Simulation summary

Q: What does r²SCAN give for Re₅MnB₂ (Amm2, no. 38)?
A: The volume is 12.1 Å^3/atom.

Q: What does r²SCAN give for Gd₃RhIr₂Sn₃ (P-62m, no. 189)?
A: The maximum atomic magnetic moment μ_max is 7.07 Bohr magnetons, the saturation magnetization is 0.00 T, the Fermi-level spin polarization magnitude is 0.0 % and the energy of the lowest non-ferromagnetic order relative to the ferromagnetic state is 0.0 meV per magnetic atom.

Q: What does r²SCAN give for Fe₃Co (P4/mmm, no. 123)?
A: The net magnetization is 2.44 μB/atom.
When Fe0.75Co0.25 (alloy, Im-3m) is measured, the saturation moment per atom is 2.45 μB (magnetization).

Task: estimate the r²SCAN result for CaAl₂O₄ (monocalcium aluminate) (P-1, no. 2).
Answer: mass density 3.48 g cm⁻³ and cohesive energy 6.26 eV per atom
In experiments on CaAl2O4 (P21/c), the density is 2.98 g/cm³ (printed as relative density).

Q: What does r2SCAN+rVV10 give for RbPaSe3 (Pm-3m)?
A: The volume is 32.8 Å^3/atom.

Q: What does HSE06 give for CuBeBSe3 (C2221)?
A: The E_form is -0.45 eV per atom.

Task: estimate the DD-RSH-CAM with spin-orbit coupling result for Li₃SbSe₄ (P-43m, no. 215).
Answer: theoretical DD-RSH-CAM minimum direct gap minus fundamental gap 0.03 eV

Task: estimate the PBE result for AgBi₂Se₃Cl (P2₁/m, no. 11).
Answer: E_form -0.44 eV per atom

Q: What does r2SCAN+rVV10 give for CaMgSi (Pnma)?
A: The E_form is -0.51 eV per atom.

Q: What does r2SCAN+rVV10 give for KAuO₂ (potassium aurate) (Cmcm, no. 63)?
A: The volume is 18.1 Å^3/atom.
When KAuO2 (Pmmm) is measured, the volume is 15.75 Å³/atom (diffraction).

Task: estimate the r²SCAN result for LuNi₅ (P6/mmm, no. 191).
Answer: maximum atomic magnetic moment μ_max 0.52 Bohr magnetons, saturation magnetization 0.29 T, Fermi-level spin polarization magnitude 52 % and energy of the lowest non-ferromagnetic order relative to the ferromagnetic state 27 meV per magnetic atom

Q: What does a learned potential, on a structure that the potential relaxed and DFT didn't give for BaLaTiMoO₆ (C2/c, no. 15)?
A: The equilibrium volume V0 from ML force field relaxation only (no DFT relaxation) is 12.72 Å^3/atom, the ΔEf with both energy and relaxation from an ML potential instead of DFT is -3.103 eV per atom and the MLP-predicted formation energy with respect to competing phases for a structure relaxed by the MLP only, without DFT is 65 meV/atom.

Task: estimate the HSE06 result for LiYCdAs2 (P3m1).
Answer: theoretical minimum vertical gap between the valence and conduction bands 1.56 eV, mass density 5.39 g cm⁻³ and energy above the convex hull of competing phases 42 meV/atom

Task: estimate the PBE result for CsTaTe₃ (P6₃/mmc, no. 194) (compare: unasked).
Answer: PBE-optimized volume 38.13 Å^3/atom and ΔEf (PBE) -0.607 eV per atom

Task: estimate the r²SCAN result for NiCoSe₄ (P2₁/c, no. 14) (remark: the magnetic order is undecided).
Answer: maximum atomic magnetic moment μ_max 1.17 Bohr magnetons and Fermi-level spin polarization magnitude 0.0 %

Q: What does r²SCAN give for RbBi3O4I2 (Amm2)?
A: The volume is 23.9 Å^3/atom.

Q: What does PBE give for Sc₃MnSi₃ (C2/m, no. 12)?
A: The theoretical band gap is 0.00 eV.

Task: estimate the r2SCAN+rVV10 result for Rb₂TlSb (Fm-3m, no. 225).
Answer: net magnetization 0.00 μB/atom

Task: estimate the PBE result for CsKPd (Pnma, no. 62).
Answer: net magnetization 0.00 μB/atom

Q: What does PBEsol+DMFT at 600 K, paramagnetic give for βII-lithium cobalt silicate (double counting: following, kelvin: 600)?
A: The maximum single-axis long-lived local moment of the paramagnetic phase from DMFT is 2.9 Bohr magnetons and the largest instantaneous local magnetic moment along one axis from DMFT is 2.89 Bohr magnetons.

Q: What does PBE give for hexagonal perovskite cesium magnesium trichloride?
A: The volume is 30.2 Å^3/atom.

Task: estimate the r2SCANh result for LuHf₂TaO₈ (P1, no. 1).
Answer: net magnetization 0.00 μB/atom

Q: What does HSE06 give for In2NF3 (I-42d)?
A: The theoretical band gap is 1.95 eV.

Q: What does r²SCAN give for FeNiAl2 (Fm-3m) (no spin)?
A: The G is 117 GPa and the Young's modulus of elasticity is 292 GPa.

Task: estimate the r²SCAN result for TaBe₄C₃ (R-3m, no. 166).
Answer: E_form -0.36 eV per atom

Q: What does r²SCAN give for LaEuZr₂N₄ (R-3m, no. 166)?
A: The G is 124 GPa and the Young's modulus of elasticity is 302 GPa.

Q: What does r2SCAN+U give for FeOF (Pca21)?
A: The volume is 10.9 Å^3/atom.

Task: estimate the r²SCAN result for LiIr2B (P63/mmc).
Answer: mass density 13.67 g cm⁻³, energy above the convex hull of competing phases 201 meV/atom, cohesive energy 5.73 eV per atom and Fermi-level density of states 0.27 per eV per atom

Task: estimate the r2SCAN+D4 result for AuGaCl₅ (C2, no. 5).
Answer: E_form -0.93 eV per atom

Task: estimate the PBEsol result for Pb3Mo2F12 (P-6).
Answer: E_form -2.26 eV per atom

Q: What does r2SCAN+U give for InCrO₃ (R3c, no. 161)?
A: The net magnetization is 0.60 μB/atom.

Task: estimate the r²SCAN result for LiNi₂CuB₂ (P6₂, no. 171).
Answer: net magnetization 0.00 μB/atom